Calculated properties

| Crystal | Symmetry | Case | Functional | Remark | Result | measured |
|---|---|---|---|---|---|---|
| B1 ZnO | - | - | SevenNet-0 (machine-learned potential) | doubtful: it includes the strain energy of another functional's geometry | enthalpy of formation -1.3 eV atom⁻¹ | ZnO (wurtzite, P63mc): formation enthalpy -83.17 kcal/mol |
| ordered Ge₀.₂₅Si₀.₇₅O₂ | C2, monoclinic | ε_biax = +1% in the (001) plane | PBEsol | - | effective mass of electrons 0.61 mₑ | - |
| α-Ti | P63/mmc | +0.5% biaxial strain in the (0001) plane | MACE-MPA-0 (machine-learned potential) | - | energy relative to the unstrained structure 0.687 meV/atom; direction-averaged in-plane stress σ_ip (positive for tension) 1.270 GPa | - |
| Ca₂SO | P4/mmm, tetragonal | - | r2SCAN+rVV10 | - | directionally averaged hole effective mass (harmonic mean) 0.771 mₑ | - |
| WSiC₂ | P3m1, trigonal | - | PET-OMat-S (machine-learned potential) | - | Voigt–Reuss–Hill shear modulus 71.86 GPa; modulus of elasticity (Hill average) 194.4 GPa; stiffness matrix element C11 336.0 GPa; stiffness matrix element C12 141.7 GPa; stiffness matrix element C13 143.3 GPa; stiffness matrix element C33 470.8 GPa | - |
| Si₄Ge₃C | P4̄3m, cubic | ε_biax = +1.5% in the (001) plane | r²SCAN | - | cell volume per atom 18 Å³/atom | - |
| CoPtGeSi | Pmm2, orthorhombic | - | WC | doubtful | spin polarisation near the Fermi level -46.63 % | - |
| ordered W₀.₂₅Mo₀.₇₅Se₂ | P6̄m2, hexagonal | - | LDA | - | enthalpy of formation -0.7 eV atom⁻¹ | - |
| BeMg₃Hg₃S₇ | R3m, rhombohedral | - | PET-OMat-S (machine-learned potential) | - | cell volume per atom 23 Å³/atom | - |
| ordered HfS₀.₅Se₁.₅ | - | sheet, with the lattice vectors of Pt₂SSe₃ | PBE+D3(BJ) | - | E_vac − E_CBM 5.1 eV | - |
| CsNiCl₃ | P6₃/mmc, hexagonal | - | vdW-DF-cx | - | maximum site-projected spin moment 1.422 μ_B | ordered moment 0.9 μB (for Ni, neutron diffraction) |
| ordered Sr₀.₅Ca₀.₅TaO₃ | I4̄2m, tetragonal | (110)-plane biaxial strain: +3%, cell clamped out of plane | PBEsol | - | computed E_gap 0.0 eV | - |